AgPdPtSb [No. 216]; r²SCAN; lattice parameter a: 6.510 Å; mass per unit volume: 12.79 g/cm³; average nearest-neighbor distance: 2.819 Å
Mn$_{3}$Nb$_{2}$Si [No. 166]; HSE (remark: doubtful: the cells may be in different spin or electronic states, so their differences needn't come from the stated change; without LO-TO splitting); top zone-centre optical mode: 453 cm⁻¹
SrZn2F6 [P-31m], +1% uniaxial strain along [1-100]; GGA-PBEsol; softest optical mode frequency at q = 0 (negative if unstable): 93.14 cm⁻¹; direction-averaged optical dielectric constant: 2.320; static refractive index n(0) averaged over directions: 1.523
Ru$_{5}$Ta [No. 65], keeping the TaNi$_{5}$ lattice; GGA-PBEsol; softest optical mode frequency at q = 0 (negative if unstable): 183.8 cm⁻¹
Ba$_{2}$HfN$_{4}$Zr [No. 82]; GGA-PBEsol; softest optical mode frequency at q = 0 (negative if unstable): 95.28 cm⁻¹; direction-averaged optical dielectric constant: 6.783; static refractive index n(0) averaged over directions: 2.604; birefringence (n$_{e}$ − n$_{o}$): -0.137
Nb$_{2}$VW [No. 225]; r²SCAN; lattice parameter a: 6.393 Å; mass per unit volume: 10.69 g/cm³; average nearest-neighbor distance: 2.768 Å
AlCo$_{2}$Ta [No. 225], biaxially strained by -1.5% in the (001) plane; M06-SX; theoretical energy gap: 0.0 eV
Pd$_{2}$Ta [No. 63], +1.6% biaxial strain in (001), no Poisson relaxation; r²SCAN-L; near-Fermi-level density of states (DOS, window half-width ≈ 0.2 eV): 0.547 states/eV per atom
LiInTe$_{2}$ (lithium indium telluride) [No. 164], +1.5% strain along the [11$\bar{2}$0] axis, no transverse cell relaxation; LDA (remark: doubtful: the gap is so narrow that the bands may be crossed or inverted); theoretical min. direct gap: 0.893 eV [measured: unstrained LiInTe2 (chalcopyrite, I-42d): band gap 1.46 eV]
AsNbNi [No. 189]; r²SCAN; phonon resistivity ρ$_{ph}$ perpendicular to c at T = 300 K: 80.81 μΩ-cm; e-ph resistivity at 300 K (I ∥ c): 48.43 μΩ-cm; electron-phonon mass enhancement parameter λ: 0.570; electron mean free path at 300 K: 3.034 nm
AgAlCa$_{2}$Te$_{4}$ [No. 121]; r²SCAN+rVV10; heat of formation: -0.9 eV atom⁻¹
AlBr$_{4}$Hg$_{2}$In [No. 8]; r²SCAN; bulk modulus: 9 GPa
beta-magnesium pyrovanadate, biaxially strained by -2% in the (010) plane; r²SCAN; atomic volume: 12 Å³ per atom [measured: unstrained Mg2V2O7 (P-1): volume 12.13 Å³/atom (diffraction)]
AgAuTe$_{2}$ [No. 156]; r²SCAN; room-temperature resistivity: 59 μΩ-cm
BaPb$_{2}$Te$_{3}$ [No. 164]; r²SCAN; softest optical mode frequency at q = 0 (negative if unstable): 30.00 cm⁻¹
CdS$_{2}$SeZn$_{2}$ [No. 44]; HSE; atomic volume: 23 Å³ per atom
N$_{3}$TaTi$_{2}$ [No. 186]; PBEsol+DMFT; highest long-lived on-site d-electron moment in the paramagnetic (PM) phase: 0.077 μ_B; instantaneous d-shell moment (maximum over sites): 1.374 μ_B; quasiparticle mass enhancement 1/Z: 1.104
Ca2BiI [R-3m]; HSE; lattice parameter a: 4.701 Å; unit-cell parameter c: 22.73 Å; mass per unit volume: 4.766 g/cm³; average nearest-neighbor distance: 3.229 Å
rutile vanadium dioxide [No. 136]; SCAN+rVV10; atomic volume: 10 Å³ per atom [measured: volume 9.77 Å³/atom (diffraction)]
NaO$_{9}$Rb$_{2}$Ta$_{3}$ [No. 164], keeping the K$_{2}$NaTa$_{3}$O$_{9}$ lattice; HISS+SOC; theoretical min. direct gap: 4.596 eV
As$_{2}$BaO$_{8}$Ti [No. 164]; DD-r²SCANH; theoretical min. direct gap: 5.697 eV
Al$_{3}$Mo$_{2}$ [No. 43]; r²SCAN; heat of formation: -0.1 eV atom⁻¹
Ba4Pd4Te3Se [Imm2]; HSE; heat of formation: -1.5 eV atom⁻¹
HfIn$_{3}$Ta$_{2}$Ti$_{6}$ [No. 65]; mBEEF; atomic volume: 18 Å³ per atom
InLiP [No. 164]; r²SCAN; atomic volume: 21 Å³ per atom
BaGa$_{2}$Se$_{2}$Te$_{2}$ [No. 66]; r²SCAN; heat of formation: -1.1 eV atom⁻¹
HfPd$_{2}$Zr [No. 47]; SCAN+rVV10; atomic volume: 18 Å³ per atom
Cu2InAlSe4 [I-4], +1.5% biaxial strain in the (001) plane; LDA; softest optical mode frequency at q = 0 (negative if unstable): 60.29 cm⁻¹
Ag8Ga [I4/mmm]; r²SCAN (remark: without LO-TO splitting); top zone-centre optical mode: 147 cm⁻¹
RuNi3 [I4/mmm]; PET-OMat-S (machine-learned potential) (remark: without LO-TO splitting); top zone-centre optical mode: 270 cm⁻¹
FeRh3Al2 [P4/mmm]; HSE; c$_{13}$: 164.8 GPa; c$_{33}$: 330.5 GPa; c$_{44}$: 120.0 GPa; largest atomic spin magnetic moment: 3.718 μ_B; ν (Hill average): 0.303; polycrystalline longitudinal sound velocity: 6.288 km/s
H$_{2}$HfS [No. 31], keeping the HfSeH$_{2}$ lattice; evGW@r²SCAN; theoretical min. direct gap: 1.224 eV